Calculated properties

Formula  Space group  experiment  Functional  Remark  Maximum zone-center phonon frequency (no LO-TO splitting) [cm^-1]
Sr₂TaN₃  C2/c, #15  -  r²SCAN  without LO-TO splitting  955
Ba(N₃)₂  P2₁/m, #11  -  r²SCAN  without LO-TO splitting  2198
SrPtTeO₆  P312, #149  -  r²SCAN  without LO-TO splitting  676
Hg4CdTeSe4  I-4m2  -  r2SCAN+rVV10  without LO-TO splitting  180
ordered AuSe₀.₅S₀.₅  Cm, #8  -  r2SCAN+rVV10  without LO-TO splitting  336
MgHgSn₂P₄  I-4, #82  -  r2SCAN+rVV10  without LO-TO splitting  371
CaCO₃  P321, #150  CaCO3 (Pnma): highest zone-centre phonon = 1575 cm⁻¹ (298 K, Raman spectroscopy)  r²SCAN  without LO-TO splitting  1441
MgZnPdF6  P-31c  -  r²SCAN  without LO-TO splitting  521
Mn₄P₆ON₁₂  I-43m, #217  -  r²SCAN  without LO-TO splitting  1132
antiperovskite Mn₄N  -  -  r²SCAN  without LO-TO splitting  599
Na4(AsO4)(OH)  Pnma  -  r²SCAN  without LO-TO splitting  3775
epsilon-NiIn  P6/mmm, #191  -  r²SCAN  without LO-TO splitting  245